Calculated properties

| Compound | Symmetry | Case | lab value | Functional | Remark | Result |
|---|---|---|---|---|---|---|
| orthorhombic ZnSb | Pbca | - | volume = 24.41 Å³/atom (diffraction) | OFR2 | - | atomic volume 23.7 Å³ per atom |
| Mg48Si34O85(OH)62 | Pm | - | - | DFT-LDA | - | calculated E_gap 4.27 eV |
| stibnite Sb2S3 | Pnma | - | band gap = 1.62 eV | HSE06 hybrid DFT | - | calculated E_gap 1.96 eV |
| beryllonite (NaBePO4) | P21/c | - | - | r2SCAN+D4 | - | cell parameter a 8.088 Å; lattice parameter b 7.749 Å; unit-cell parameter c 16.262 Å; angle between the a and c axes 119.77 degrees |
| siderite (FeCO3) | - | - | - | PBE+D3 | D3 may have made this false; in its own antiferromagnetic order | net magnetic moment μ 0.00 Bohr magnetons per atom |
| CsCl-type YMg | - | - | shear modulus = 26.8 GPa (Voigt average from measured stiffnesses), C11 = 53.3 GPa, C12 = 36.4 GPa | r2SCAN meta-GGA | - | shear modulus (isotropic average) 25.6 GPa; orientation-averaged Young's modulus 64.3 GPa; polycrystalline Poisson's ratio ν 0.258; c11 59.1 GPa; c12 36.8 GPa; c13 36.8 GPa |
| Ba2SmInTe5 | Cmc21 | - | - | DFT (PBEsol) | - | E_f -1.30 eV per atom |
| hexagonal La2O2S | P-3m1 | r2SCAN-optimized structure | - | an optimally tuned hybrid with spin-orbit coupling | - | calculated E_gap 4.76 eV |
| Ba6BiB3S12 | P21/c | - | - | SCAN | - | calculated E_gap 2.87 eV |
| inverse spinel NiFe2O4 | Imma | - | NiFe2O4 (spinel, Fd-3m): saturation moment per atom = 0.314 μB | PBE+U | - | net magnetic moment μ 0.29 Bohr magnetons per atom |
| KCu3S2 | C2/m | - | - | r2SCAN+D4 | - | E_f -0.56 eV per atom |
| MoBr3 | Pmmn | - | volume = 28.53 Å³/atom (diffraction) | DFT (PBEsol) | - | atomic volume 29.8 Å³ per atom |
| BaV2O6·H2O | P212121 | r2SCAN-optimized structure | - | DD-RSH-CAM with spin-orbit coupling | - | calculated E_gap 6.82 eV |
| 6H-B Ba3NiSb2O9 | - | - | - | HSE06+D3 | - | local spin moment on Ni 1.69 Bohr magnetons |
| eulytite (Bi4Si3O12) | - | - | a = 10.278 Å (diffraction) | revPBE+D3 | - | cell parameter a 10.303 Å |
| MgCu2 Laves phase | - | - | formation enthalpy = -35.1 kJ/mol (cubic, 298 K) | r2SCAN+D3 | - | E_f -0.12 eV per atom |
| ilmenite FeTiO3 | R-3 | - | formation enthalpy = -295.6 kcal/mol (ilmenite, 298 K) | revTPSS | - | E_f -2.23 eV per atom |
| tetragonal NaBH4 | P42/nmc | - | - | r2SCAN+rVV10 | - | shear modulus (isotropic average) 13.3 GPa; orientation-averaged Young's modulus 33.7 GPa; polycrystalline Poisson's ratio ν 0.266 |
| Pb2Nb2O3(SeO3)4 | C2/c | - | - | HSEsol | - | E_f -1.52 eV per atom |
| Bi2ZnB2O7 | Pba2 | - | - | r2SCAN+D4 | - | incompressibility 107 GPa |
| B1 CdO | - | - | highest zone-centre phonon = 262 cm⁻¹ (rocksalt, infrared measurements) | vdW-DF3-opt2 | without LO-TO splitting | top zone-centre optical mode 253 cm-1 |
| spinel FeCr2O4 | - | - | formation enthalpy = -1444.7 kJ/mol (chromite, 298 K) | rVV10 | - | E_f -1.88 eV per atom |
| Be2(BO3)(OH) | Pbca | - | - | r2SCAN meta-GGA | - | cohesive energy (Ec) 5.97 eV per atom |
| Co3Al2Si3O12 | Ia-3d | - | - | HSE06+D3 | D3 may have made this false; near a switch in D3 | shear modulus (isotropic average) 98.3 GPa; orientation-averaged Young's modulus 252 GPa; polycrystalline Poisson's ratio ν 0.282; c11 328 GPa; c12 126 GPa; c13 126 GPa |